Simulation summary

tetragonal Ba1 Ca1 O6 Ti2 (space group P4/mmm), -0.8% [110] uniaxial strain by rigid-ion Morse (force field) => volume 12.1 Å³ per atom
monoclinic Cd4 Cu1 Ga1 O6 (space group P2/m) by DFT-PBE (remark: doubtful) => density of states within about 0.4 eV of the Fermi level 0.190 states/eV per atom
semi-Heusler copper manganese antimonide, in the unit cell of MnPtSb by WC+SOC => computed band gap 0.00 eV [expt.: unstrained MnCuSb (F-43m): band gap = 0 eV (a metal, no gap)]
tetragonal Ag2 As1 Li1 O4 (space group I-42m) by DFT-PBE => computed band gap 0.00 eV
CaSrTi2O6 (space group P4mm) by DFT-PBE (remark: doubtful) => mean electron mass 0.66 electron masses
Ga4 S2 Se1 Te1, free-standing 2D crystal, +4% in-plane biaxial strain by PBEsol+D3(BJ) => mean electron mass 0.18 electron masses
orthorhombic Cd1 O4 Sn1 Zn2 (space group Amm2) by PET-OMat-S (machine-learned potential) (remark: without LO-TO splitting) => top optical phonon 505 cm⁻¹
trigonal sulfur (space group P3221) by PET-MAD-S 1.6 (machine-learned potential) (remark: doubtful: it relaxed to a cell whose proportions differ from the given one's by over 8%) => bulk modulus 10 GPa [expt.: S (Fddd): bulk modulus = 7.8 GPa (298 K)]